Calculated properties

CdBe₃SSe₃ [R3m], Sb substitutional on S (SbS), sublattice concentration 1/4 by PBEsol (remark: doubtful) => M_tot per cell 0.490 Bohr magnetons, largest local magnetic moment (spin contribution) 0.068 Bohr magnetons
Al2Ga6PAs7 [Cm] by GFN1-xTB (tight binding) => K0 56 GPa
ZrTe₅ [Cmcm], 2D sheet, N = 2 layers by rev-vdW-DF2 => calculated Eg 0.0 eV [experimental value: ZrTe5 (Cmcm): band gap = 0.08 eV (monolayer, 2D topological insulator gap, at surface step edge)]
cubic perovskite BaZrO₃, In substitutional on Zr (InZr), sublattice concentration 1/8 by r2SCAN+rVV10 (remark: doubtful) => calculated width of the largest electronic gap close to EF 3.809 eV [experimental value: undoped BaZrO3 (cubic perovskite, Pm-3m): band gap = 4.8 eV (powder, UV-visible spectroscopy)]
Sc₂Ge₂S₅ [P-3m1] by LDA => second-order elastic constant C13 26.04 GPa, second-order elastic constant C33 76.06 GPa, second-order elastic constant C44 19.39 GPa, ν_VRH 0.263
TaMoCo₆ [P4/mmm], neutral vacancy on the Mo sublattice (VMo), 32-atom supercell, referenced to the pure elements by PET-OMat-S (machine-learned potential) => E_f 3.0 eV
hcp Cu by optB88-vdW => N(E) within ~0.2 eV of EF 0.324 states/eV per atom, Fermi velocity averaged over the Fermi surface 9.882 10⁵ m/s
Ga2InPAs2 [I-4m2], (100) surface, 8.1 Å film by PBE+D3(BJ) => ionization potential 4.8 eV
epsilon-FeSi-type NiSi by LDA => N(E) within ~0.4 eV of EF 0.350 states/eV per atom
BiSb3Se3Te3 [Cm] by PBE => formation energy from the elements -0.2 eV/atom
YLuB₄C₄ [P4/m], neutral Y on the Lu site (YLu), 40-atom supercell, referenced to the pure elements by r2SCAN => E_f -0.3 eV
TiSiN2O [Cc], neutral Ti vacancy, 40-atom cell by r2SCAN => largest local magnetic moment (spin contribution) 0.599 Bohr magnetons
ilmenite NaBiO3 [R-3], (11-20) surface, 5.6 Å film by r2SCAN => E_surf 0.8 J/m2
VNbO₄ [Pmma] by r2SCAN => N(E) within ~0.4 eV of EF 0.169 states/eV per atom, spin polarization near the Fermi level 85.48 %, largest local magnetic moment (spin contribution) 1.612 Bohr magnetons
beta-GaSe [P6₃/mmc], 2D sheet, N = 3 layers by SevenNet-l3i5+D3(BJ) (machine-learned potential) => cleaving energy 0.3 J/m2
CdInAlO4 [R3m] by PBEsol => hole effective mass (harmonic mean over directions) 2.469 m₀, polycrystalline shear modulus in the Voigt-Reuss-Hill approximation 39.22 GPa, Young's modulus (Voigt–Reuss–Hill average) 108.9 GPa, second-order elastic constant C11 218.4 GPa, second-order elastic constant C12 120.5 GPa
(010) YSc₂InAlN₅ surface [Imm2], 9.2 Å thin film by PBEsol => calculated direct band gap 0.846 eV
CaHBr [P4/nmm] by MACE-MPA-0 (machine-learned potential) (remark: doubtful: it includes the strain energy of another functional's geometry) => formation energy from the elements -1.5 eV/atom
(100) SnSiO₄ surface [P-42₁m], 8.9 Å thin film by PBEsol+D3(BJ) => ionization potential 7.4 eV
Cd4S3Te [R-3m] by r2SCAN => formation energy from the elements -0.6 eV/atom
HfO2 [P42/nmc] by SevenNet-0 (machine-learned potential) => formation energy from the elements -3.5 eV/atom [experimental value: HfO2 (monoclinic, P21/c): formation enthalpy = -1144.7 kJ/mol (298 K)]
CdMnTe₂ [Cm] by LDA => largest local magnetic moment (spin contribution) 4.451 Bohr magnetons
NbVN₂ [P-6] by r2SCAN => calculated Eg 0.0 eV
CsBaSb₄ [Pm], neutral Cs on the Ba site (CsBa), 36-site supercell by LDA => N(E) within ~0.4 eV of EF 0.398 states/eV per atom
(100) TaNb₃N₄ surface [Imm2], 4.4 Å thin film by r2SCAN => vacuum work function 4.0 eV
L12 Cu₃Ag by PET-MAD-S 1.6 (machine-learned potential) => K0 122 GPa
GeSiN2O [Cc] by PBE => avg. distance from Ge to its 4 NNs 1.829 Å
LaMn₂Ir₂As₁₂ [C2/m] by PET-OMat-S (machine-learned potential) => formation energy from the elements -0.5 eV/atom
TaNb₃O₁₀ [Pm] by MACE-MPA-0 (machine-learned potential) => formation energy from the elements -2.8 eV/atom
InGa₂As₃ [P3m1], Sn substitutional on As (SnAs) (site 5 of 6), sublattice concentration 1/18 by PBE => substitution energy 1.5 eV
PtNi₃ [C2/m] by MEAM (force field) => V/N 12 Å³/atom
NbH, film, in (001) orientation,, thickness ≈ 8 Å by revPBE => N(E) within ~0.2 eV of EF 0.817 states/eV per atom